Crystal & Symmetry & Case & Method & Remark & Result & measured \\
\hline
CaCd$_3$ & Pm-3m, cubic & - & DFT-LDA & - & volume 21.8 Å3/atom & - \\
ordered LiSn$_{0.5}$Ge$_{0.5}$Se$_{1.5}$S$_{0.5}$ & Cm, monoclinic & biaxially strained by +1.6% in the (100) plane & r2SCAN meta-GGA & - & volume 24.6 Å3/atom & - \\
ordered Sc$_2$S$_2$Te$_{0.5}$Se$_{0.5}$ & Imm2, orthorhombic & - & MACE-MPA-0+D3(BJ) (machine-learned potential) & - & frequency of the lowest Γ-point optical mode (negative values denote imaginary frequencies) -52.65 cm^-1 & - \\
SnHg3S4 & P-43m & - & PET-MAD-S 1.6 (machine-learned potential) & without LO-TO splitting & highest optical phonon frequency at Γ 252 cm^-1 & - \\
ordered SrNi$_2$Si$_{1.5}$Ge$_{0.5}$ & Amm2, orthorhombic & - & HSE03 & - & calculated band gap 0.00 eV & - \\
TiSnS$_3$Se & Pm, monoclinic & - & r2SCAN+D3(BJ)+SOC & - & near-Fermi-level density of states (DOS, window half-width ≈ 0.2 eV) 0.152 states/eV per atom & - \\
LaYTa$_2$O$_8$ & P2, monoclinic & +2.4% (001) biaxial strain, out-of-plane dimension fixed & r2SCAN meta-GGA & without LO-TO splitting & highest optical phonon frequency at Γ 777 cm^-1 & - \\
zircon-type ScVO4 & I41/amd & - & DFT (PBEsol) & - & volume 11.7 Å3/atom & volume = 11.79 Å³/atom (296 K, diffraction) \\
CdPtAgAu5 & Immm & - & DFT-LDA & - & near-Fermi-level density of states (DOS, window half-width ≈ 0.4 eV) 0.336 states/eV per atom & - \\
barium arsenide & P-3m1, trigonal & - & PET-OMat-S (machine-learned potential) & - & volume 39.2 Å3/atom & - \\
Fe$_3$Ni$_2$ & C2/m, monoclinic & - & HSE06 hybrid DFT & - & frequency of the lowest Γ-point optical mode (negative values denote imaginary frequencies) 126.9 cm^-1 & - \\
ordered Sc$_{0.8}$Al$_{0.2}$N & Immm, orthorhombic & - & OFR2 & doubtful & electron effective mass m* 0.27 mₑ & - \\
Ba$_2$CuO$_3$ & Immm, orthorhombic & - & HISS & - & near-Fermi-level density of states (DOS, window half-width ≈ 0.2 eV) 0.083 states/eV per atom & - \\
LuLi$_2$GaS$_4$ & I-4, tetragonal & - & DFT (PBEsol) & - & formation energy from the elements -1.32 eV/atom & - \\
HfMn$_2$Cu$_2$Zn & Imm2, orthorhombic & - & vdW-DF2 & - & volume 14.5 Å3/atom & - \\
ordered In$_{0.5}$Ga$_{0.5}$P$_{0.5}$As$_{0.5}$ & P3m1, trigonal & biaxially strained by -1.6% in the (10-10) plane & DFT (PBEsol) & - & frequency of the lowest Γ-point optical mode (negative values denote imaginary frequencies) 31.78 cm^-1 & - \\
Zn$_3$STe$_2$ & Imm2, orthorhombic & - & BEEF-vdW & - & formation energy from the elements -0.57 eV/atom & - \\
TiTa$_2$Mn$_3$ & P4/mmm, tetragonal & - & r2SCAN meta-GGA & - & frequency of the lowest Γ-point optical mode (negative values denote imaginary frequencies) 83.44 cm^-1 & - \\
AlB$_3$NAs$_3$ & Pm, monoclinic & - & r2SCAN meta-GGA & - & ρ 4.424 g/cc; average nearest-neighbor distance 1.887 angstrom; length of lattice vector a 5.090 angstrom; unit-cell edge length b 3.080 angstrom; lattice parameter c 7.141 angstrom; ∠(a, c) of the conventional cell 91.29 deg & - \\
VRh$_3$ & R-3m, rhombohedral & - & HSE06 hybrid DFT & - & near-Fermi-level density of states (DOS, window half-width ≈ 0.4 eV) 0.431 states/eV per atom & - \\
zinc(II) oxide & P3m1, trigonal & - & HSE06 hybrid DFT & - & calculated band gap 2.42 eV & ZnO (P63mc): band gap = 3.44 eV (0 K) \\
Sn$_2$PtSe$_6$ & P-3m1, trigonal & - & rVV10 & - & frequency of the lowest Γ-point optical mode (negative values denote imaginary frequencies) 22.37 cm^-1 & - \\
In$_2$Ga$_4$AlP$_7$ & Imm2, orthorhombic & +2% uniaxial deformation along [100] & DFT (PBEsol) & - & volume 21.8 Å3/atom & - \\
TaNiCo$_3$Cu & R3m, rhombohedral & - & MACE-MPA-0 (machine-learned potential) & - & polycrystalline transverse sound velocity 2.716 km s⁻¹; elastic Debye temperature θ$_D$ 394.7 K & - \\
ordered BeCd$_{0.5}$Hg$_{0.5}$Se$_2$ & I-4, tetragonal & - & DFT (PBEsol) & - & volume 21.8 Å3/atom & - \\
niobium indium carbide & R-3m, rhombohedral & - & DFT (PBEsol) & - & bulk resistivity at room temperature 22.3 μΩ-cm & - \\
chalcopyrite copper indium diselenide & - & -0.8% uniaxial deformation along [110] & HSE06 hybrid DFT & - & calculated E$_g$^dir 0.748 eV & unstrained CuInSe2 (chalcopyrite, I-42d): band gap = 1.0 eV (direct) \\
ordered Hg$_{0.4}$Zn$_{0.6}$S & R3m, rhombohedral & - & DFT-LDA & - & frequency of the lowest Γ-point optical mode (negative values denote imaginary frequencies) 23.42 cm^-1 & - \\
Mg3Zn4O7 & R3m & +3% biaxial strain in the (0001) plane & r2SCAN meta-GGA & - & out-of-plane strain ε$_⊥$ for the (0001) orientation -2.167 % & - \\
Ba$_2$AuCu$_2$ & R-3m, rhombohedral & - & PET-MAD-S 1.6 (machine-learned potential) & - & single-crystal elastic constant C44 2.79 GPa; isotropic Poisson ratio (VRH) 0.355; isotropic aggregate V$_P$ 2.281 km s⁻¹; polycrystalline transverse sound velocity 1.080 km s⁻¹; elastic Debye temperature θ$_D$ 112.4 K & - \\
Cd$_3$S$_2$Se & Immm, orthorhombic & - & DFT-LDA & - & near-Fermi-level density of states (DOS, window half-width ≈ 0.2 eV) 0.200 states/eV per atom & - \\
HfNiCuIn & F-43m, cubic & - & SCAN+rVV10 & - & volume 15.1 Å3/atom & - \\